Simulation summary

ordered Mg₀.₃₇₅Cd₀.₁₂₅Zn₀.₅O (C2, monoclinic); HSE06 hybrid DFT; calculated widest band gap in the vicinity of the Fermi level 3.212 eV; calculated electronic gap between occupied and empty levels 3.212 eV
RhCo₃Sb₁₂ (R3̄, rhombohedral), As_Sb center (next to 1 Co, 1 Rh and 2 Sb), 1 in 24; LC-ωPBE; calculated widest band gap in the vicinity of the Fermi level 4.077 eV; calculated electronic gap between occupied and empty levels 4.077 eV
ordered In₀.₇₅Ga₀.₁₂₅Al₀.₁₂₅N (Pm, monoclinic), V_In[0] center (site 4 of 6), 32-atom cell; SCAN+rVV10; calculated widest band gap in the vicinity of the Fermi level 0.469 eV; calculated electronic gap between occupied and empty levels 0.469 eV
MgCd₂O₃ (Cmc2₁, orthorhombic), Ag_Cd center, 1 in 12; r2SCAN50; calculated widest band gap in the vicinity of the Fermi level 4.824 eV; calculated electronic gap between occupied and empty levels 4.824 eV; total magnetic moment per cell 1 μ_B; largest atomic spin magnetic moment 0.541 μ_B
MgCd₂Zn₃Se₆ (Cm, monoclinic), Ga_Cd center (site 2 of 2), 1 in 6; HSE06 hybrid DFT (remark: doubtful: the moment doesn't fit the electron count, so bands are partly filled on this k-mesh); calculated widest band gap in the vicinity of the Fermi level 1.518 eV; calculated electronic gap between occupied and empty levels 0.000 eV; total magnetic moment per cell 0.750 μ_B; largest atomic spin magnetic moment 0.202 μ_B
LaCu₃S₃ (R3̄, rhombohedral); HSE06 hybrid DFT; calculated widest band gap in the vicinity of the Fermi level 2.204 eV; calculated electronic gap between occupied and empty levels 2.204 eV
wolframite-type GaTaO4 (P2/c), Cr substituting for Ta, 1 in 8; r2SCAN-L (remark: doubtful); calculated widest band gap in the vicinity of the Fermi level 0.988 eV; vs experiment: undoped GaTaO4 (P2/c): band gap 4.61 eV (powder, diffuse reflectance)
ordered Mg₀.₅Cd₀.₂₅Zn₀.₂₅Te (I4̄2m, tetragonal), V_Cd[0] center, 32-atom cell; HISS (remark: doubtful: the k-mesh, or the interpolation on it, may be too coarse); calculated widest band gap in the vicinity of the Fermi level 1.728 eV; total magnetic moment per cell 2 μ_B; largest atomic spin magnetic moment 0.299 μ_B
In₆Se₅S (P3m1, trigonal), Ga_In center (site 2 of 6), 1 in 18; r2SCAN+D3(BJ); calculated widest band gap in the vicinity of the Fermi level 0.873 eV; calculated electronic gap between occupied and empty levels 0.873 eV
Bi₃Sb₉Se₁₁ClTe₆ (Cm, monoclinic); r2SCAN+D3(BJ); calculated widest band gap in the vicinity of the Fermi level 0.638 eV; calculated electronic gap between occupied and empty levels 0.000 eV
carbon nitride imide (HC₂N₃), Nᵢ[0] center, 48-atom cell; r2SCAN meta-GGA (remark: doubtful); calculated widest band gap in the vicinity of the Fermi level 1.970 eV
HgZn₂SSe₂ (Imm2, orthorhombic), Br_Se center (next to 4 Zn), 1 in 10; HSE06 hybrid DFT; calculated widest band gap in the vicinity of the Fermi level 1.279 eV; calculated electronic gap between occupied and empty levels 0.000 eV
Ga4GeSb2Te (I-42m), In substituting for Ga, 1 in 16; TASK; calculated widest band gap in the vicinity of the Fermi level 0.824 eV; calculated electronic gap between occupied and empty levels 0.824 eV
Sr₄As₂Te (I4₁/amd, tetragonal); mBEEF; calculated widest band gap in the vicinity of the Fermi level 1.923 eV; calculated electronic gap between occupied and empty levels 1.923 eV
Fe₃Al₂Si₃ (P1̄, triclinic), W_Al center (15-fold site), 1 in 8; r2SCAN+rVV10; calculated widest band gap in the vicinity of the Fermi level 0.257 eV; calculated electronic gap between occupied and empty levels 0.257 eV; vs experiment: undoped Fe3Al2Si3 (P-1): band gap 0.18 eV (polycrystal, Arrhenius plot of resistivity)
CdHg₂SeTe₂ (I4̄m2, tetragonal), Hg_Te[0] center, 30-atom cell; r2SCAN meta-GGA; calculated widest band gap in the vicinity of the Fermi level 0.453 eV; calculated electronic gap between occupied and empty levels 0.453 eV
La₂NiPtO₆ (C2/m, monoclinic), Pt_La[0] center, 30-atom cell; HSE06 hybrid DFT (remark: not the ground state; doubtful); calculated widest band gap in the vicinity of the Fermi level 1.789 eV; calculated electronic gap between occupied and empty levels 1.789 eV; total magnetic moment per cell 7 μ_B
Sr₂NbN₃ (C2/c, monoclinic), Ta_Nb center, 1 in 4; r2SCAN+D3(BJ)-ATM; calculated widest band gap in the vicinity of the Fermi level 2.716 eV; calculated electronic gap between occupied and empty levels 2.716 eV
Cu₂Ti₃O₈ (C2/m, monoclinic); r2SCAN meta-GGA (remark: not the ground state); calculated widest band gap in the vicinity of the Fermi level 0.862 eV; calculated electronic gap between occupied and empty levels 0.862 eV
Bi₂InSe₄I (C2/m, monoclinic); HISS; calculated widest band gap in the vicinity of the Fermi level 2.081 eV; calculated electronic gap between occupied and empty levels 2.081 eV
hexagonal dilithium peroxide (P6₃/mmc, hexagonal); PBEsol+SOC; calculated widest band gap in the vicinity of the Fermi level 2.100 eV; calculated electronic gap between occupied and empty levels 2.100 eV; vs experiment: optical gap 3.0 eV (powder, 295 K, UV/Vis diffuse reflectance)
CaBi₂O₆ (P4₂/mnm, tetragonal), V_Bi[0] center, 36-atom cell; HSE06 hybrid DFT; calculated widest band gap in the vicinity of the Fermi level 1.244 eV; calculated electronic gap between occupied and empty levels 1.244 eV; total magnetic moment per cell 5 μ_B; largest atomic spin magnetic moment 0.898 μ_B
ordered W₀.₂₅Mo₀.₇₅SSe (Pmm2, orthorhombic), Mo_Se[0] center (next to 3 Mo), 24-atom cell; HSE06 hybrid DFT; calculated widest band gap in the vicinity of the Fermi level 0.970 eV; calculated electronic gap between occupied and empty levels 0.970 eV; total magnetic moment per cell 2 μ_B; largest atomic spin magnetic moment 2.118 μ_B
laitakarite (Bi₄Se₃), Na_Bi center (6-fold site), 1 in 16; HSE06+D3(BJ); calculated widest band gap in the vicinity of the Fermi level 0.226 eV; calculated electronic gap between occupied and empty levels 0.000 eV